First-principles data

| Crystal | Space group | Case | Theory | Volume [A^3/atom] | measured |
|---|---|---|---|---|---|
| InAg | P4/mmm | (100) plane strained biaxially by +1% | PBEsol | 19.8 | - |
| KSnClI2 | P4/mmm | at 4 GPa | PET-OMAD-S (machine-learned potential) | 35.0 | - |
| AlGaInSb3 | Cc | - | r²SCAN | 31.0 | - |
| lithium metagallate | R3m | - | PET-OMAD-S (machine-learned potential) | 10.8 | LiGaO2 (Pna21): volume = 10.75 Å³/atom (diffraction) |
| TaNbN2 | P-6m2 | -2% uniaxial strain along [0001] | PET-OMAD-S (machine-learned potential) | 10.5 | - |
| Ni6Pt5Mn | P4/mmm | (001) plane strained biaxially by +2% | PET-OMat-S (machine-learned potential) | 13.3 | - |
| AlMgNi6C2 | P4/mmm | - | PBE | 10.9 | - |
| Fe2IrNi3B6 | Amm2 | - | PBEsol | 8.2 | - |
| vanadium diboride | P63/mmc | - | MACE-MPA-0 (machine-learned potential) | 8.4 | VB2 (P6/mmm): volume = 7.93 Å³/atom (295 K, diffraction) |
| ordered Ga0.75Al0.25As | Amm2 | under 2 GPa | GFN1-xTB (tight binding) | 22.7 | - |
| ilmenite-type zinc tin trioxide | - | (0001) plane strained biaxially by +0.5% | PBEsol | 11.5 | - |
| ordered Mg0.5Zn0.5O | Pmn21 | - | SevenNet-0+D3(BJ) (machine-learned potential) | 12.0 | - |
| Cs2AgYF6 | P4/mmm | P4/mmm order with 33% unlike pairs | LDA | 18.7 | - |
| TiLi4CO6 | C2 | (001) plane strained biaxially by -2% | MACE-MPA-0 (machine-learned potential) | 10.3 | - |
| wurtzite CdSe | P63mc | - | r²SCAN | 28.9 | volume = 28.05 Å³/atom (diffraction) |
| Mo2CuLaO6 | P4/mmm | - | r2SCAN+D3(BJ) | 12.1 | - |
| CrPdO2 | C2/m | uniaxial strain ε = +1.5% along [010] | MACE-MPA-0 (machine-learned potential) | 12.1 | - |
| Ta5Zr2HfSi4 | Cmm2 | - | MACE-MPA-0 (machine-learned potential) | 17.2 | - |
| ordered ZnS0.5Se0.5 | P-4m2 | - | PET-MAD-S 1.6 (machine-learned potential) | 21.1 | - |
| ZnCaAsF | P-6m2 | under 6 GPa | r²SCAN | 22.4 | - |
| BaSrTi2O6 | R3m | - | MACE-MPA-0 (machine-learned potential) | 12.9 | - |
| TiNbBa2O6 | P4/mmm | - | PET-OMAD-S (machine-learned potential) | 13.1 | - |
| Cd2MgTe3 | Immm | - | MACE-MPA-0 (machine-learned potential) | 28.4 | - |
| InSc2YN4 | Pmmm | (100) plane strained biaxially by +3% | PBEsol | 12.9 | - |
| ordered Ge0.5Si2.5N4 | I-4 | - | GFN1-xTB (tight binding) | 10.6 | - |
| Ge2Ga2Se5 | P-3m1 | - | rev-vdW-DF2 | 22.2 | - |
| CoNiSi4 | C2/m | +0.75% biaxial strain in the (001) plane | PBEsol | 12.7 | - |
| As2Te2S | R3m | - | PBE+D4 | 24.2 | - |
| Sn2GeSiO8 | Pmmm | - | rigid-ion Morse (force field) | 10.4 | - |
| As2Se3 | C2/m | - | rVV10 | 25.1 | volume = 23.13 Å³/atom (diffraction) |
| NaCa2V3O10 | P4/mmm | - | PBE | 12.3 | - |
| t-hafnium(IV) oxide | - | (001) plane strained biaxially by -1.5% | PBEsol | 10.5 | unstrained HfO2 (P21/c): volume = 11.53 Å³/atom (diffraction) |